{"compound": "ThAu2Al2", "space_group": "Cmme", "system": "Ag substituting for Au (5-fold site), 1 in 12", "method": "PBEsol", "electronic density of states near the Fermi level (within about 0.4 eV) [states/eV per atom]": 0.421}
{"compound": "CoNi₃Si₈", "space_group": "Pm3̄m", "system": "Bi_Si, site fraction 1/16", "method": "PBEsol", "electronic density of states near the Fermi level (within about 0.4 eV) [states/eV per atom]": 0.280}
{"compound": "CuAl₂O₄", "space_group": "I4₁/amd", "system": "Sb_Cu, site fraction 1/4", "method": "PBE", "electronic density of states near the Fermi level (within about 0.4 eV) [states/eV per atom]": 0.320, "spin polarization ratio near the Fermi energy [%]": -59.92, "total magnetic moment per cell [μ_B]": 1.617, "largest on-site spin moment [μ_B]": 0.403}
{"compound": "TiNb₂N₃", "space_group": "Cmcm", "system": "Hf_Nb (site 1 of 2), doped with 12.5% hafnium", "method": "r2SCAN", "electronic density of states near the Fermi level (within about 0.4 eV) [states/eV per atom]": 0.380}
{"compound": "Ru₂Si", "space_group": "Pnma", "method": "PBE", "electronic density of states near the Fermi level (within about 0.4 eV) [states/eV per atom]": 0.773}
{"compound": "YCu₄Al₈", "space_group": "Immm", "system": "neutral V_Cu, 26-atom simulation cell", "method": "PBE", "electronic density of states near the Fermi level (within about 0.4 eV) [states/eV per atom]": 0.278}
{"compound": "Ru", "space_group": "Cmcm", "experimental value": "Ru (P63/mmc): product of resistivity and mean free path = 5.06 10⁻¹⁶ Ω m² (film, by Fuchs' model, Fuchs-Sondheimer fit of resistivity against thickness)", "method": "PBEsol", "electronic density of states near the Fermi level (within about 0.4 eV) [states/eV per atom]": 0.801, "Drude plasma energy ħω_p averaged over directions [eV]": 8.923, "ρ0λ averaged over transport directions [10⁻¹⁶ Ω m²]": 4.566}
{"compound": "Ge₃C", "space_group": "P3m1", "system": "neutral V_C, 36-atom simulation cell", "method": "GFN1-xTB (tight binding)", "electronic density of states near the Fermi level (within about 0.4 eV) [states/eV per atom]": 0.221}
{"compound": "Ba₅Al₅Pb", "space_group": "P6̄m2", "method": "PBE", "electronic density of states near the Fermi level (within about 0.4 eV) [states/eV per atom]": 0.476}
{"compound": "YAl₂Ge₂", "space_group": "P3̄m1", "system": "Si_Ge, site fraction 1/12", "method": "revTPSS", "electronic density of states near the Fermi level (within about 0.4 eV) [states/eV per atom]": 0.306}
{"compound": "C15 YRh₂", "system": "La_Y, doped with 12.5% lanthanum", "method": "PBE", "electronic density of states near the Fermi level (within about 0.4 eV) [states/eV per atom]": 0.745}
{"compound": "pyrite-type PtBi₂", "space_group": "Pa3̄", "method": "PBE", "electronic density of states near the Fermi level (within about 0.4 eV) [states/eV per atom]": 0.407}
{"compound": "ordered IrSi₀.₂₅Ge₀.₇₅", "space_group": "R3", "method": "vdW-DF-cx", "remark": "doubtful: the average over energy may be far from the value at the Fermi level itself, and can even change the other way", "electronic density of states near the Fermi level (within about 0.4 eV) [states/eV per atom]": 0.206}
{"compound": "HfNb5N6", "space_group": "C2/m", "method": "optB88-vdW", "electronic density of states near the Fermi level (within about 0.4 eV) [states/eV per atom]": 0.374}
{"compound": "Y₂AlSnSi₂", "space_group": "P1̄", "method": "PW91", "electronic density of states near the Fermi level (within about 0.4 eV) [states/eV per atom]": 0.402}
{"compound": "La2BiO2", "space_group": "I4/mmm", "system": "Ba substituting for La, 1 in 10", "method": "vdW-DF", "remark": "doubtful", "electronic density of states near the Fermi level (within about 0.4 eV) [states/eV per atom]": 0.174}